Calculated properties

| formula | symmetry | method | remark | result | expt. |
|---|---|---|---|---|---|
| H₄NiNBr₃ | P6₃ | r2SCAN | doubtful | me* 5.50 m₀ | - |
| 1:2 ordered perovskite Ba₃MgTa₂O₉ | - | HISS | - | volume per atom 13.5 Å³/atom | volume 13.65 Å³/atom (diffraction) |